{"formula": "rhombohedral MnNiCa3O6", "sg": "R-3c", "measured": "ordered moment = 2.2 μB (for Mn, neutron powder diffraction)", "xc": "r²SCAN+U", "remark": "the magnetic order is undecided", "largest local moment [Bohr magnetons]": 2.58, "μ_0M_s [T]": 0.09, "FM stabilisation energy against the most favourable competing order [meV per magnetic atom]": -15}
{"formula": "orthorhombic Al2Co6Fe14MnCr", "sg": "Pmm2", "xc": "r2SCAN", "remark": "the magnetic order is undecided", "largest local moment [Bohr magnetons]": 3.27, "μ_0M_s [T]": 1.98, "Fermi-level spin polarization magnitude [%]": 33, "FM stabilisation energy against the most favourable competing order [meV per magnetic atom]": -20.3}
{"formula": "tetragonal TiMn2N3", "sg": "P4/mmm", "xc": "r2SCAN", "largest local moment [Bohr magnetons]": 3.45, "μ_0M_s [T]": 0.00, "Fermi-level spin polarization magnitude [%]": 0.00, "FM stabilisation energy against the most favourable competing order [meV per magnetic atom]": -70}
{"formula": "Zn11Fe6Sn6O32", "sg": "R32", "xc": "r²SCAN+U", "largest local moment [Bohr magnetons]": 4.01, "μ_0M_s [T]": 0.00, "FM stabilisation energy against the most favourable competing order [meV per magnetic atom]": -2}
{"formula": "tetragonal TiMnLi2O4", "sg": "P4_122", "xc": "r²SCAN+U", "largest local moment [Bohr magnetons]": 4.14, "μ_0M_s [T]": 0.00, "FM stabilisation energy against the most favourable competing order [meV per magnetic atom]": -37.6}
{"formula": "rhombohedral Os4Ti5", "sg": "R-3", "xc": "r2SCAN", "largest local moment [Bohr magnetons]": 1.15, "μ_0M_s [T]": 0.00, "Fermi-level spin polarization magnitude [%]": 0.00, "FM stabilisation energy against the most favourable competing order [meV per magnetic atom]": -14}
{"formula": "tetragonal Au2Fe6Si", "sg": "I4/mmm", "xc": "r2SCAN", "largest local moment [Bohr magnetons]": 3.14, "μ_0M_s [T]": 0.00, "Fermi-level spin polarization magnitude [%]": 0.00, "FM stabilisation energy against the most favourable competing order [meV per magnetic atom]": -8}
{"formula": "monoclinic RhAg7P8N16", "sg": "P2", "xc": "r²SCANh", "remark": "the magnetic order is undecided", "largest local moment [Bohr magnetons]": 1.43, "μ_0M_s [T]": 0.00, "FM stabilisation energy against the most favourable competing order [meV per magnetic atom]": -1}
{"formula": "cubic Ir6CoMg4P6", "sg": "Im-3m", "xc": "r2SCAN", "remark": "the magnetic order is undecided", "largest local moment [Bohr magnetons]": 1.45, "μ_0M_s [T]": 0.07, "Fermi-level spin polarization magnitude [%]": 14}
{"formula": "Ni11Ge3S2", "sg": "I4/mmm", "xc": "r²SCAN+rVV10", "remark": "the magnetic order is undecided", "largest local moment [Bohr magnetons]": 0.24, "μ_0M_s [T]": 0.00, "Fermi-level spin polarization magnitude [%]": 0.00, "FM stabilisation energy against the most favourable competing order [meV per magnetic atom]": -1.5}
{"formula": "orthorhombic Mo2Zr34O37", "sg": "Amm2", "xc": "r2SCAN", "remark": "the magnetic order is undecided", "largest local moment [Bohr magnetons]": 0.36, "μ_0M_s [T]": 0.01, "Fermi-level spin polarization magnitude [%]": 37, "FM stabilisation energy against the most favourable competing order [meV per magnetic atom]": 0.0}
{"formula": "CoScO3", "sg": "Ibca", "xc": "r2SCAN", "largest local moment [Bohr magnetons]": 2.83, "μ_0M_s [T]": 0.00, "FM stabilisation energy against the most favourable competing order [meV per magnetic atom]": -93}